SnCs4Te4 [No. 215] | PBEsol | D_calc 4.382 g/cm3 | mean nearest-neighbor separation 3.192 Å | lattice parameter a 7.605 Å | mean nearest-neighbour (NN) separation for tellurium 2.766 Å
InSc3GaYN6 [No. 8] | PBEsol | D_calc 5.814 g/cm3 | mean nearest-neighbor separation 2.191 Å | lattice parameter a 16.41 Å | cell length b 3.199 Å | lattice constant c 5.619 Å | conventional unit cell angle β 107.6 deg
CrGe2S3 [No. 71] | r²SCAN | D_calc 4.405 g/cm3 | mean nearest-neighbor separation 2.585 Å | lattice parameter a 3.727 Å | cell length b 5.298 Å | lattice constant c 11.20 Å | average nearest-neighbor distance around S (CN = 6) 2.643 Å
Ga3AsP2 [Cmc21] | PBEsol | D_calc 4.582 g/cm3 | mean nearest-neighbor separation 2.367 Å | lattice parameter a 3.886 Å | cell length b 20.17 Å | lattice constant c 6.400 Å | average nearest-neighbor distance around P (CN = 4) 2.362 Å
Pb2TlCsBr6 [No. 31] | PBE | D_calc 5.312 g/cm3 | mean nearest-neighbor separation 3.116 Å | lattice parameter a 4.593 Å | cell length b 9.983 Å | lattice constant c 16.79 Å | average nearest-neighbor distance around Cs (CN = 9) 3.830 Å
ordered Cd0.5Zn0.5GeO3 [No. 146] | PBE | D_calc 6.212 g/cm3 | mean nearest-neighbor separation 1.951 Å | lattice parameter a 5.132 Å | lattice constant c 14.74 Å | average nearest-neighbor distance around Ge (CN = 6) 1.938 Å
molybdomenite (lead(II) selenite) | PBEsol | D_calc 7.104 g/cm3 | mean nearest-neighbor separation 1.877 Å | lattice parameter a 4.487 Å | cell length b 5.539 Å | lattice constant c 6.561 Å | conventional unit cell angle β 106.6 deg; vs lab value: density = 7.08 g/cm³ (monoclinic, X-ray density), a = 4.544, b = 5.514, c = 6.634 Å (single crystal, single-crystal X-ray diffraction, on the paper's own axes)
SnHf3C4 [No. 215] | PBE | D_calc 8.958 g/cm3 | mean nearest-neighbor separation 2.189 Å | lattice parameter a 5.068 Å | average nearest-neighbor distance around Hf (CN = 4) 2.184 Å | average nearest-neighbor distance around Sn (CN = 4) 2.226 Å